Cu2BeCl4 in I-42m, no. 121 / r2SCAN / electron effective mass 0.38 m_e
SnIn2Sr3Ge in Imm2, no. 44 / r²SCAN+SOC / density of states within about 0.2 eV of the Fermi level 0.277 states/eV per atom
V3Ta2NbC6 in P4mm / SevenNet-0 (machine-learned potential) / bulk modulus 320 GPa
Cu3Zr3SiGe2 in P-62m, no. 189 / LDA / volume 15 Å³/atom
Cs2ZrCl6 (cesium zirconium chloride) in P-3m1, no. 164, +0.5% uniaxial strain along [1-100] / HSE06 / calculated band gap 5.0 eV [experiment: Cs2ZrCl6 (Fm-3m): optical gap = 4.77 eV (nanostructure, UV-visible absorption onset)]
VMo2SiC4 in P3m1 / SevenNet-l3i5 (machine-learned potential) (remark: doubtful: it relaxed to a cell whose proportions differ from the given one's by over 8%; without LO-TO splitting) / highest zone-center phonon 836 cm-1
Si3Ge7 in R3m, no. 160, -2% biaxial strain in the (0001) plane / r2SCAN / volume 21 Å³/atom
CrZr2N in R-3m, no. 166 / HSE06 / calculated band gap 0.0 eV
BaSrCa2I8 in Immm / revTPSS (remark: doubtful: it includes the strain energy of another functional's geometry) / formation energy -1.8 eV/atom
ZrNi2Cu3 in P6/mmm / PBEsol / elastic constant C33 305.4 GPa / elastic constant C44 63.02 GPa / Poisson's ratio (Hill average) 0.310 / longitudinal speed of sound in a polycrystal 5.709 km/s / transverse speed of sound in a polycrystal 2.998 km/s / elastic Debye temperature 425.6 K
Ru4CrNb3 in Im-3m, no. 229 / r2SCAN (remark: without LO-TO splitting) / highest zone-center phonon 249 cm-1
Al2In2As3P in Amm2, no. 38 / LDA / volume 24 Å³/atom
ZrMgN2 in R-3m, no. 166, -3% biaxial strain in the (0001) plane / r2SCAN (remark: without LO-TO splitting) / highest zone-center phonon 677 cm-1
Al2RhNi in P3m1, no. 156 / HSE06 (remark: without LO-TO splitting) / highest zone-center phonon 390 cm-1
α-AuO2F6, at 3 GPa / SCAN+rVV10 / magnetic moment 0.1 μB/atom
IrPS in Pmn2_1, no. 31 / HSEsol / calculated band gap 1.9 eV